Ge4SSeTe2 in R3m, -0.5% biaxial strain in the (0001) plane; r²SCAN; mean atomic volume 25.0 Å³ per atom
NaLi₂Ta₃O₆ in Cm, monoclinic; r²SCAN; mean atomic volume 10.1 Å³ per atom
Ge₄S₅O₃ in P1, triclinic; SevenNet-0 (machine-learned potential); mean atomic volume 21.5 Å³ per atom
Ta2Nb3WC4 in Pm; PBEsol; mean atomic volume 12.4 Å³ per atom
Au₂In₂Sb in P3̄m1, trigonal, -3% uniaxial strain along [11-20]; r²SCAN; mean atomic volume 24.0 Å³ per atom
CsLaIn₂Br₆ in R3, rhombohedral; HISS; mean atomic volume 43.8 Å³ per atom
LaMg2Ag4 in I4/mmm; PET-OMAD-S (machine-learned potential); mean atomic volume 20.3 Å³ per atom
TiNb₃Si₈ in Cm, monoclinic; PBEsol; mean atomic volume 14.5 Å³ per atom
α-AgGaO2 in R-3m; LDA; mean atomic volume 11.5 Å³ per atom [expt.: AgGaO2 (Pna21): volume = 13.59 Å³/atom (293 K, diffraction)]
BaRh₂Zn in R3̄m, rhombohedral; HSE06; mean atomic volume 23.5 Å³ per atom
1T-PdSe2 in P-3m1; BEEF-vdW; mean atomic volume 21.3 Å³ per atom [expt.: PdSe2 (Pbca): volume = 21.20 Å³/atom (diffraction)]
chalcopyrite ZnSiN₂; HISS; mean atomic volume 10.1 Å³ per atom
Ta2WRu3 in Amm2; PBEsol; mean atomic volume 15.3 Å³ per atom
SrLuCuSe3 in Cmcm; r²SCAN; mean atomic volume 23.8 Å³ per atom
In2Al3P4Sb in R3m, +1% biaxial strain in the (11-20) plane; HSE06; mean atomic volume 24.5 Å³ per atom
ordered Cs₀.₅K₀.₅ZnP in P3̄m1, trigonal; PET-OMat-S (machine-learned potential); mean atomic volume 27.1 Å³ per atom
Ti₄VPd₃ in P4/mmm, tetragonal; r²SCAN; mean atomic volume 15.3 Å³ per atom
KLiMgTe₂ in P3m1, trigonal; LDA+U; mean atomic volume 29.2 Å³ per atom
TlInMo₂O₈ in P3̄m1, trigonal; HSE06; mean atomic volume 19.1 Å³ per atom
KHg₂AlS₄ in I222, orthorhombic; PBEsol; mean atomic volume 25.3 Å³ per atom
CdHg3O4 in Pm, -2% biaxial strain in the (010) plane; PET-MAD-S 1.6+D3(BJ) (machine-learned potential); mean atomic volume 14.9 Å³ per atom
LaIrH₆ in R3̄m, rhombohedral, +1.2% biaxial strain in the (11-20) plane; r²SCAN; mean atomic volume 9.6 Å³ per atom
RbScC₂S₅O in P1, triclinic; r²SCAN; mean atomic volume 22.4 Å³ per atom
CrGe₂ in P6₂22, hexagonal; SevenNet-l3i5 (machine-learned potential); mean atomic volume 14.4 Å³ per atom
NbRh2Hg in I4/mmm, -2% biaxial strain in the (001) plane; HSE06; mean atomic volume 15.5 Å³ per atom
In4As3N in Pm-3m; rev-vdW-DF2; mean atomic volume 21.2 Å³ per atom
ordered MgS₀.₈Te₀.₂ in I4̄m2, tetragonal, +0.75% biaxial strain in the (001) plane; PBEsol; mean atomic volume 24.5 Å³ per atom
LaPt₄Ag in F4̄3m, cubic; MS-B86bl; mean atomic volume 18.2 Å³ per atom
Ca₂RhAgN in P4/mmm, tetragonal; SOGGA11; mean atomic volume 20.1 Å³ per atom
MgYAuGa in F4̄3m, cubic, +1% uniaxial strain along [110]; MACE-MPA-0 (machine-learned potential); mean atomic volume 20.8 Å³ per atom
SrCa3Sb8 in Cm; r²SCAN; mean atomic volume 30.3 Å³ per atom
IrPtSi2 in Pmc21; r²SCAN+rVV10; mean atomic volume 14.5 Å³ per atom